Calculations on ZnAl3 (No. 187) with HSE yield a N(E) within ~0.2 eV of EF of 0.320 states/eV per atom, a Fermi-surface average of vF of 10.72 10⁵ m/s, a GH of 17.42 GPa, a Young's modulus E in the Hill approximation of 48.49 GPa, a C11 of 110.9 GPa and a C12 of 52.61 GPa. With LDA, we obtain for SrCu2O3 (No. 65) a N(E) within ~0.2 eV of EF of 0.310 states/eV per atom. Calculations on AlLaPtAu (No. 160) with HSE yield a N(E) within ~0.2 eV of EF of 0.490 states/eV per atom and a Fermi-surface average of vF of 6.661 10⁵ m/s. With optB86b-vdW, we obtain for nickel disilicide (No. 225) (-2.25% equibiaxial strain in (110)) a N(E) within ~0.2 eV of EF of 0.299 states/eV per atom, a Fermi-surface average of vF of 6.549 10⁵ m/s, a Drude ħω_p (rms average over x, y and z) of 5.685 eV, a bulk resistivity × MFP, directional mean of 12.25 10⁻¹⁶ Ω m², a strain energy per atom of 9.515 meV/atom and a mean in-plane stress σ∥ (positive = tensile) of -5.239 GPa. Measurements on unstrained NiSi2 (Fm-3m) find a plasma energy of 4.6 eV.